1. SnPbMg₂S₄ in P2/m: HSE cell volume per atom 21.6 Å³ per atom
2. AlGaSbAs in Pmm2: HSE calculated band gap Eg 0.83 eV
3. MnCr₂NbO₈ in Cm: GGA-PBEsol formation enthalpy -2.07 eV per atom
4. FeLa₂Ge₄ in Amm2: PET-OMat-S (machine-learned potential) formation enthalpy -0.61 eV per atom
5. Rb₂TeCl₄Br₂ in I4/mmm: RS-DDH calculated minimum direct band gap 4.222 eV
6. Lu₄CSe₃ in Cmmm: r²SCAN formation enthalpy -1.64 eV per atom
7. NaCu2VS4 in P-42m: DFT-LDA (remark: doubtful: it includes the strain energy of another functional's geometry) formation enthalpy -0.79 eV per atom
8. Sr₄PBiO in I4mm: PBE0 cell volume per atom 29.4 Å³ per atom
9. C₃H₃BrO₂ in Cmc2₁, pressurized to 1 GPa: OFR2 (remark: doubtful) CBM effective mass 3.97 mₑ
10. Zn₄Pt₅Mn in P4/mmm: rVV10 bulk modulus B 166 GPa
11. Ga₂Co₂Ge in P3̄m1: SG4 cell volume per atom 13.2 Å³ per atom
12. Al₂Ga₄InSb₇ in R3m, -3% (0001) biaxial strain: GGA-PBEsol cell volume per atom 28.4 Å³ per atom
13. YMg₂PO₆ in R3: DFT-LDA cell volume per atom 10.0 Å³ per atom
14. C16H10HgN4O2 in P-1, at 2 GPa: HSE06+D3(BJ) CBM effective mass 0.71 mₑ
15. Sn₃SeTe₂ in P3̄m1: GGA-PBEsol cell volume per atom 29.4 Å³ per atom
16. GaCsSe₃ in Cc: DD-r2SCANH calculated minimum direct band gap 3.634 eV [experimental value: GaCsSe3 (monoclinic, one-dimensional chains with diselenide units, P21/c): band gap 2.17 eV (powder, UV/vis diffuse reflectance)]
17. Mg2YAsO6 in R3, R3 order with 23% unlike pairs: mBEEF total energy minus that of the R3 configuration in which 100% of pairs are unlike 7.804 meV per atom
18. NbTiZrSb in I4/mmm: HISS D(E) averaged from about 0.2 eV below to about 0.2 eV above EF 0.465 states/eV per atom
19. YZr3N4 in P63/mmc: r²SCAN C33 433.8 GPa, C44 154.6 GPa, Poisson's ratio νH in the Hill approximation 0.235, polycrystalline longitudinal elastic wave velocity vl 7.934 km/s, S-wave velocity of the polycrystalline material 4.670 km/s, Debye temperature ΘD from the average sound velocity 662.3 K
20. Sr₂GeS₃ in C2/c, lattice parameters set to Sr₂SnS₃ values: HSE reciprocal of the direction-averaged inverse hole effective mass 1.522 mₑ
21. ScS in P6₃/mmc: PET-OMat-S (machine-learned potential) cell volume per atom 18.2 Å³ per atom [experimental value: ScS (Fm-3m): volume 17.23 Å³/atom (diffraction)]
22. PdHf₃ in Pm3̄n: r²SCAN cell volume per atom 19.6 Å³ per atom
23. FeMo₃ in Pm3̄n: AM05 (remark: doubtful) spin polarization P close to the Fermi level 15.69 %
24. infinite-layer FeCaO₂ in P4/mmm, pressurized to 4 GPa: r²SCAN spin polarization P close to the Fermi level -65.07 %, largest single-site spin moment (m_max) 3.290 μ_B
25. C₄H₄Br₂ in P1̄, lattice parameters set to C₄H₄I₂ values: GW (G0W0 from r2SCAN) calculated band gap Eg 5.72 eV
26. Sn₃Sb₂Se₆ in P3̄1m: rev-vdW-DF2 D(E) averaged from about 0.4 eV below to about 0.4 eV above EF 0.161 states/eV per atom
27. GaZnRuIr in F4̄3m, +1% (110) biaxial strain: GGA-PBEsol calculated band gap Eg 0.00 eV
28. TaCo5Zn4 in P4/mmm, on the lattice of TaPd5Zn4: MACE-MPA-0 (machine-learned potential) C11 102.4 GPa, C12 17.09 GPa, C13 36.00 GPa, C33 14.31 GPa, C44 55.63 GPa
29. Ti2NbVSi4 in Pmmm: r²SCAN D(E) averaged from about 0.2 eV below to about 0.2 eV above EF 0.504 states/eV per atom
30. PtRh₄Ti₅ in P4/mmm: GGA-PBEsol formation enthalpy -0.77 eV per atom
31. HfFe2In in P4/mmm, on the lattice of TiFe2In: MS0 D(E) averaged from about 0.2 eV below to about 0.2 eV above EF 0.553 states/eV per atom, mean magnitude of the group velocity on the Fermi surface 3.998 10⁵ m/s, spin polarization P close to the Fermi level -8.95 %, largest single-site spin moment (m_max) 1.999 μ_B
32. MnAuO₂ in R3̄m: mBEEF cell volume per atom 12.5 Å³ per atom